{"compound": "rubidium cerium sulfide (RbCeS2)", "space_group": "R-3m", "system": "+2.25% shear, axes [11-20] and [0001]", "method": "DFT-r2SCAN", "maximum local spin moment [μB]": 0.990, "strain energy per atom [meV/atom]": 1.084, "shear component of the stress tensor [GPa]": 0.525}
{"compound": "barium titanium sulfide (BaTiS3)", "space_group": "Pm-3m", "method": "DFT-HSE06", "mean atomic volume [Å³ per atom]": 22.0, "observed": "BaTiS3 (P63/mmc): volume = 22.92 Å³/atom (diffraction)"}
{"compound": "Hf2ZrVN4", "space_group": "Pmmm", "system": "at 6 GPa", "method": "DFT-PBEsol", "remark": "doubtful: the run may have ended in a false, metastable or unconverged electronic or spin state", "mean atomic volume [Å³ per atom]": 10.6}
{"compound": "α-V2Zn2O7", "system": "at 4.5 GPa", "method": "DFT-r2SCAN", "computed minimum vertical band gap [eV]": 2.417}
{"compound": "Hf2ZrNbS8", "space_group": "P3m1", "method": "rev-vdW-DF2", "formation energy from the elements [eV/atom]": -1.56}
{"compound": "tantalum iron phosphide (Ta4FeP)", "space_group": "P4/mcc", "system": "biaxially strained by +2.4% in the (001) plane", "method": "DFT-PBEsol", "mean atomic volume [Å³ per atom]": 15.8}
{"compound": "Sr3Sb2O8", "space_group": "R-3m", "system": "biaxially strained by +1% in the (0001) plane", "method": "evGW@r2SCAN", "computed minimum vertical band gap [eV]": 5.733}
{"compound": "cadmium lead sulfide (Cd3PbS4)", "space_group": "Pm-3m", "method": "DFT (LDA)", "ν_H": 0.298, "longitudinal wave velocity of the polycrystalline aggregate [km/s]": 4.426, "shear sound speed (polycrystalline) [km/s]": 2.372, "Θ_D (elastic) [K]": 287.0}
{"compound": "iron aluminum silicide (Fe3Al2Si)", "space_group": "P-3m1", "system": "biaxially strained by +1% in the (0001) plane", "method": "TASK", "remark": "doubtful", "computed bandgap [eV]": 0.00}
{"compound": "MgCrF5", "space_group": "C2/c", "system": "spins 90° spiral", "method": "DFT (LDA)", "magnetic moment per atom [μB/atom]": 0.00}
{"compound": "Ca2NiO3F", "space_group": "P4/nmm", "method": "PET-OMat-S (machine-learned potential)", "frequency of the lowest Γ-point optical mode (negative values denote imaginary frequencies) [cm^-1]": 38.83}
{"compound": "cesium rhenium chloride (CsReCl6)", "space_group": "R-3m", "method": "DFT-r2SCAN", "cell length a [Å]": 6.823, "c [Å]": 18.46, "density [g/cm3]": 3.559, "average nearest-neighbor distance [Å]": 2.509, "minimum first-shell distance around Cl [Å]": 2.320, "maximum distance from Cl to its first-shell neighbors [Å]": 2.320}
{"compound": "ruthenium platinum nickel silicide (RuPt4Ni3Si4)", "space_group": "Pm", "method": "vdW-DF-C09", "remark": "doubtful: it includes the strain energy of another functional's geometry", "formation energy from the elements [eV/atom]": -0.63}
{"compound": "MnRu4Ge3", "space_group": "I4/mmm", "method": "DFT-PBEsol", "computed bandgap [eV]": 0.00}
{"compound": "MgLiAsO4", "space_group": "I-4", "method": "DFT-PBEsol", "formation energy from the elements [eV/atom]": -2.01}
{"compound": "strontium lanthanum tin oxide (SrLa2SnO6)", "space_group": "R-3", "method": "PBEsol+D3", "m_e* [m_e]": 0.49}
{"compound": "hafnium tungsten vanadium telluride (HfWVTe6)", "space_group": "P3m1", "method": "rev-vdW-DF2", "mean atomic volume [Å³ per atom]": 26.5}
{"compound": "barium iridium fluoride (BaIrF6)", "space_group": "R-3m", "system": "uniaxial strain ∥ [11-20]: -3%", "method": "DFT-PBEsol", "mean atomic volume [Å³ per atom]": 14.4, "observed": "unstrained BaIrF6 (R-3): volume = 14.38 Å³/atom (293 K, diffraction)"}
{"compound": "PbCO3", "space_group": "Pmmn", "method": "DFT-PBEsol", "formation energy from the elements [eV/atom]": -1.38, "observed": "PbCO3 (cerussite, Pnma): formation enthalpy = -700 kJ/mol (298 K)"}
{"compound": "cesium manganese fluoride (Cs2MnF4)", "space_group": "I4/mmm", "method": "HSEsol", "Hill-averaged shear modulus G_H [GPa]": 15.99, "Hill-averaged Young's modulus [GPa]": 42.07, "maximum local spin moment [μB]": 4.400, "ν_H": 0.315, "longitudinal wave velocity of the polycrystalline aggregate [km/s]": 3.470, "shear sound speed (polycrystalline) [km/s]": 1.802}
{"compound": "Co-Pd-Ni-Fe compound CoPd4Ni2Fe", "space_group": "P4mm", "method": "DFT-r2SCAN", "magnetic moment per atom [μB/atom]": 1.04}
{"compound": "CsCl-type PuSe", "method": "SevenNet-l3i5 (machine-learned potential)", "Hill-averaged shear modulus G_H [GPa]": 39.81, "Hill-averaged Young's modulus [GPa]": 97.56, "c11 [GPa]": 147.9, "c12 [GPa]": 14.84, "c44 [GPa]": 27.85, "ν_H": 0.225}
{"compound": "strontium rhodium tin arsenide (SrRh6Sn3As)", "space_group": "P-6m2", "system": "+6.75% shear, axes [11-20] and [1-100]", "method": "v2-sregTM", "density of states within about 0.4 eV of the Fermi energy [states/eV per atom]": 0.457}
{"compound": "NaK2GeOF5", "space_group": "I4mm", "system": "biaxially strained by +1.5% in the (110) plane", "method": "DFT-r2SCAN", "directionally averaged hole effective mass (harmonic mean) [m_e]": 2.753, "strain energy per atom [meV/atom]": 1.338, "average in-plane stress (tensile positive) [GPa]": 1.384}
{"compound": "magnesium indium boride (MgInB4)", "space_group": "P6/mmm", "method": "PET-MAD-S 1.6 (machine-learned potential)", "remark": "doubtful: it relaxed to a cell whose proportions differ from the given one's by over 8%", "Hill-averaged shear modulus G_H [GPa]": 119.3, "Hill-averaged Young's modulus [GPa]": 281.8, "c11 [GPa]": 437.0, "c12 [GPa]": 63.43, "c13 [GPa]": 56.85, "c33 [GPa]": 191.8}
{"compound": "S", "space_group": "P21/c", "method": "rev-vdW-DF2", "remark": "doubtful", "m_e* [m_e]": 1.54}
{"compound": "strontium magnesium silicide (SrMgSi)", "space_group": "Pnma", "system": "uniaxial strain ∥ [100]: +2%", "method": "PET-MAD-S 1.6 (machine-learned potential)", "mean atomic volume [Å³ per atom]": 25.7}
{"compound": "Ga3InAsP3", "space_group": "Amm2", "method": "PET-OMat-S (machine-learned potential)", "Θ_D (elastic) [K]": 343.2}
{"compound": "BaVO3", "space_group": "Pm-3m", "method": "DFT-PBEsol", "density of states within about 0.2 eV of the Fermi energy [states/eV per atom]": 0.348, "degree of spin polarisation around E_F [%]": 12.82}
{"compound": "Co-Al compound Co3Al2", "space_group": "R-3m", "method": "v2-sregTM", "magnetic moment per atom [μB/atom]": 0.60}
{"compound": "K3Ag3SbAs", "space_group": "R3m", "system": "at 6 GPa", "method": "DFT-PBEsol", "median energy of optical transitions [eV]": 2.421}
{"compound": "Ru-Cu-Ga compound Ru3CuGa4", "space_group": "R-3m", "method": "SevenNet-l3i5 (machine-learned potential)", "frequency of the lowest Γ-point optical mode (negative values denote imaginary frequencies) [cm^-1]": 72.23}